Calculated properties

With DFT (PBEsol), we obtain for ScInBr6 (Fm-3m, no. 225) a volume per atom of 36.9 A^3/atom.
Calculations on Co4PtNi5 (C2/m, no. 12) with DFT (PBEsol) yield a density of 11.01 g/cm3, an average nearest-neighbor distance of 2.438 angstrom, a lattice constant a of 12.76 angstrom, a cell length b of 3.482 angstrom, a unit-cell edge length c of 4.999 angstrom and an angle between the a and c axes of the conventional cell of 100.3 degrees.
With PBEsol+DMFT, we obtain for VMoNi14 (Imm2, no. 44) a calculated energy band gap of 0.00 eV.
With SevenNet-l3i5 (machine-learned potential), we obtain for CsRb3Cd4O2S4 (P1, no. 1) a volume per atom of 27.0 A^3/atom.
Calculations on La3Ru2Si3 (C2/m, no. 12) (same cell size and shape as La3Ru2Ge3) with r2SCAN meta-GGA yield an average nearest-neighbor distance of 2.683 angstrom and an average first-shell bond length around the Si site of 3.126 angstrom.
With DFT (PBEsol), we obtain for Mn2Co3Ni5 (P4/mmm, no. 123) (same cell size and shape as Mn2Pt3Ni5) a calculated energy band gap of 0.00 eV.
Calculations on Zr3TaAl2C2 (P-3m1, no. 164) with vdW-DF2 yield a volume per atom of 17.4 A^3/atom.
Calculations on Ag5PdSn2 (R3m, no. 160) with DFT (PBEsol) yield a density of 10.32 g/cm3, an average nearest-neighbor distance of 2.812 angstrom, a lattice constant a of 4.646 angstrom, a unit-cell edge length c of 22.81 angstrom and a mean distance between the palladium site and the 8 closest atoms of 2.822 angstrom.
With HISS, we obtain for Ti4CoCu8Al3 (P4/mmm, no. 123) (+1.6% biaxial strain parallel to (001)) (remark: doubtful: the cells may be in different spin or electronic states, so their differences needn't come from the stated change) a magnetic moment per atom of 0.41 μB/atom.
Calculations on Ag2Bi2ZrO4Se2 (I4/mmm, no. 139) (+1.5% biaxial strain parallel to (001)) with r2SCAN meta-GGA yield a volume per atom of 16.9 A^3/atom.
Calculations on MoCoPt2 (Pmm2, no. 25) (up-up-down-down antiferromagnetic order) with HISS yield a calculated energy band gap of 0.00 eV.
Calculations on CsCuSe (P63/mmc, no. 194) with BEEF-vdW yield a bulk modulus B of 29 GPa.
Calculations on Ti6In2N (P-3m1, no. 164) (under 4.5 GPa) with r2SCAN+SOC yield a volume per atom of 15.7 A^3/atom.
With PBEsol+DMFT, we obtain for MgNbO3 (Cmcm) a maximum long-time d-shell magnetic moment in the paramagnetic phase of 0.130 μB, a max. instantaneous d moment of 1.448 μB and a quasi-particle mass in units of the bare band mass of 1.210.
Calculations on CrP (I41md, no. 109) with HSE06 hybrid DFT yield a calculated energy band gap of 0.00 eV.
With r2SCAN meta-GGA, we obtain for Ni5In2 (Cccm, no. 66) a volume per atom of 13.3 A^3/atom.
With HSE06 hybrid DFT, we obtain for WCo4Al5 (P4/mmm, no. 123) a calculated energy band gap of 0.00 eV.
Calculations on Ti2BAs (Cmcm, no. 63) with DFT (PBEsol) yield a DOS near EF (about ±0.2 eV) of 0.504 states/eV per atom, a shear modulus (VRH average) of 104.7 GPa, an E_Hill of 249.0 GPa, a ν_VRH of 0.190, a longitudinal sound velocity vl (polycrystalline) of 6.949 km s⁻¹ and an aggregate shear-wave velocity VS of 4.301 km s⁻¹.
With r2SCAN+rVV10, we obtain for Sr2CuO2Cl2 (I4/mmm, no. 139) a DOS near EF (about ±0.2 eV) of 0.119 states/eV per atom.
With MACE-MPA-0 (machine-learned potential), we obtain for monoclinic FeNbO4 (P2/c, no. 13) (+2% biaxial strain parallel to (001)) a volume per atom of 11.7 A^3/atom. Measurements on unstrained FeNbO4 (P2/c) find a volume of 10.82 Å³/atom (diffraction).
Calculations on Sr2Sb2O2Se3 (C2/m, no. 12) with MACE-MPA-0 (machine-learned potential) yield a volume per atom of 24.5 A^3/atom. In the lab, Sr2Sb2O2Se3 (P21/c) shows a volume of 24.05 Å³/atom (295 K, diffraction).
Calculations on Ga4NAs2Sb (R3m, no. 160) with HSE06 hybrid DFT yield a calculated energy band gap of 0.00 eV.
With r2SCAN meta-GGA, we obtain for Zr3Ru2Pt (P4/mmm, no. 123) (+2% biaxial strain parallel to (001)) a calculated energy band gap of 0.00 eV.
Calculations on Ac2La4O8IBr (I4/mmm, no. 139) with DFT (PBEsol) yield a calculated energy band gap of 2.76 eV.
With r2SCAN+D3(BJ), we obtain for C20H16Br4FeS8Se8 (P-1, no. 2) (-1.6% biaxial strain parallel to (010)) a DOS near EF (about ±0.4 eV) of 0.109 states/eV per atom, a near-EF spin polarization of -37.73 %, a largest atomic spin magnetic moment of 3.798 μB, an energy relative to the unstrained structure of 0.592 meV/atom and a mean in-plane stress σ∥ (positive = tensile) of -0.370 GPa.
Calculations on Ta2SiSeTe (P3m1, no. 156) (+2% strain along [1-100], no Poisson relaxation) with r2SCAN+D3(BJ) yield a DOS near EF (about ±0.2 eV) of 0.267 states/eV per atom, an energy relative to the unstrained structure of 3.955 meV/atom and a uniaxial stress (+ tensile, − compressive) of 2.930 GPa.
Calculations on BaTaRhO6 (P312, no. 149) with PBEsol+SOC yield a magnetic moment per atom of 0.22 μB/atom.
With DFT-LDA, we obtain for NbCoSe2 (P-4m2, no. 115) (+1.2% biaxial strain parallel to (001)) a magnetic moment per atom of 0.03 μB/atom.
With HSE06 hybrid DFT, we obtain for PbLa2Nb2O9 (I4/mmm, no. 139) (same cell size and shape as BaLa2Nb2O9) a calculated energy band gap of 2.69 eV.
With DFT (PBEsol), we obtain for GaCoF6 (R-3, no. 148) (under 10 GPa) a magnetic moment per atom of 0.50 μB/atom.
With HSE06 hybrid DFT, we obtain for Hf6Bi2P (P-62m) a DOS near EF (about ±0.2 eV) of 0.461 states/eV per atom.
With SevenNet-0+D3(BJ) (machine-learned potential), we obtain for In5Al2P5As2 (Imm2, no. 44) a θD^el of 276.0 K.